{"compound": "hexagonal LiI", "space_group": "P6₃mc", "system": "S-on-I substitution, 1 in 18", "method": "PBEsol", "unit cell dimension a [Å]": 4.517, "unit-cell edge length c [Å]": 7.113, "mean distance between the dopant and its 4 nearest neighbours [Å]": 2.453, "relative change in volume per atom [%]": -2.373}
{"compound": "monoclinic GeSiO₄", "space_group": "Pc", "system": "neutral H interstitial defect, 24-atom cell, from the pure elements", "method": "PBE", "energy of formation [eV]": 1.79}
{"compound": "tetragonal ScVSi₂S₂", "space_group": "P4mm", "system": "Cr-on-vanadium substitution, 1 in 4", "method": "PET-OMat-S (machine-learned potential)", "substitution energy [eV]": 1.20}
{"compound": "rutile VO2", "space_group": "P42/mnm", "system": "(001) surface, 5.7 Å film", "method": "LDA", "magnetic moment per atom [μ_B/atom]": 0.33}
{"compound": "Si5C3", "space_group": "Cm", "system": "(010) surface, 8.0 Å film", "method": "PBEsol", "remark": "doubtful: the cells may differ in a second way, such as a distortion that only some of them made, so their differences needn't come from the stated change", "calculated energy band gap [eV]": 0.00}
{"compound": "CdSnO3", "space_group": "C2/m", "method": "PBE", "electron effective mass [m0]": 0.17}
{"compound": "B4PN3", "space_group": "P-43m", "method": "PET-MAD-S 1.6 (machine-learned potential)", "heat of formation [eV per atom]": -0.61}
{"compound": "Sb2SeTe2", "system": "neutral Sb vacancy (next to 3 Se and 3 Te) in a sheet, 35-atom cell, from the pure elements", "method": "PBEsol", "energy of formation [eV]": 1.70}
{"compound": "AlGa3N2P2", "space_group": "Pm", "method": "PBEsol", "mass density [g/cm³]": 4.505, "average distance from each atom to its closest neighbor [Å]": 2.053, "unit cell dimension a [Å]": 5.646, "b lattice parameter [Å]": 3.456, "unit-cell edge length c [Å]": 6.160, "conventional unit cell angle β [°]": 90.55}
{"compound": "tetragonal Li₂PdH₄", "space_group": "I4/mmm", "method": "LDA", "mh* (harmonic average over directions) [m0]": 1.191, "G_Hill [GPa]": 14.15, "polycrystalline Young's modulus (Hill) [GPa]": 37.59, "stiffness matrix element C11 [GPa]": 100.0, "stiffness matrix element C12 [GPa]": 7.36}
{"compound": "monoclinic Bi₂Sb₂Se₃Te₃(010) surface", "space_group": "Cm", "system": "8.4 Å film", "method": "r²SCAN+D3(BJ)", "ionisation energy [eV]": 5.41}
{"compound": "monoclinic InGa₄Al₃As₈", "space_group": "Pm", "method": "PET-OMat-S (machine-learned potential)", "volume [Å³ per atom]": 24.4}
{"compound": "monoclinic TiTaGe₂Si₂(100) surface", "space_group": "C2", "system": "8.5 Å film", "method": "PBEsol", "calculated energy band gap [eV]": 0.00}
{"compound": "trigonal InAlSb₂(11-20) surface", "space_group": "P3m1", "system": "6.7 Å film", "method": "PBEsol", "electron affinity (EA) [eV]": 4.52}
{"compound": "W", "method": "BLYP", "near-Fermi-level density of states (DOS, window half-width ≈ 0.4 eV) [states/eV per atom]": 0.487}
{"compound": "monoclinic Fe₂NiC", "space_group": "Cc", "method": "PBE", "remark": "doubtful: it includes the strain energy of another functional's geometry", "heat of formation [eV per atom]": 0.09}
{"compound": "monoclinic SnGe₅N₈", "space_group": "Pm", "system": "neutral Sn interstitial, 28-atom cell", "method": "PBEsol", "calculated max. energy gap near EF [eV]": 0.842, "calculated gap between the highest occupied and lowest unoccupied levels [eV]": 0.842}
{"compound": "ZrTiN2", "space_group": "R-3m", "system": "Mo substituting for Ti, 1 in 7", "method": "PBEsol", "near-Fermi-level density of states (DOS, window half-width ≈ 0.4 eV) [states/eV per atom]": 0.406}
{"compound": "rhombohedral GaBAsSb", "space_group": "R3m", "method": "PBEsol", "remark": "without LO-TO splitting", "highest-frequency Γ mode without LO–TO splitting [cm⁻¹]": 608}
{"compound": "trigonal MgCd₂SeTe₂", "space_group": "P3m1", "method": "PBE", "unit cell dimension a [Å]": 4.541, "unit-cell edge length c [Å]": 11.13}
{"compound": "orthorhombic C", "space_group": "Fmmm", "system": "2D sheet, 1 layer", "method": "LDA", "work function φ [eV]": 4.59, "expt.": "C (graphene monolayer, P63/mmc): work function = 4.4 eV (monolayer, UPS)"}
{"compound": "monoclinic Nb₃Mo₄(001) surface", "space_group": "C2/m", "system": "21.3 Å film", "method": "PBE", "average distance from each atom to its closest neighbor [Å]": 2.725, "slab thickness d between the centres of the outermost atoms [Å]": 19.94, "shortest nearest-neighbor distance [Å]": 2.668}
{"compound": "trigonal LuF₃(10-10) surface", "space_group": "P-3m1", "system": "13.4 Å film", "method": "HSE06@PBE", "ionisation energy [eV]": 11.22}
{"compound": "orthorhombic Ga₂Al₃P₂As₃(100) surface", "space_group": "Imm2", "system": "6.0 Å film", "method": "PBEsol", "electron affinity (EA) [eV]": 5.14}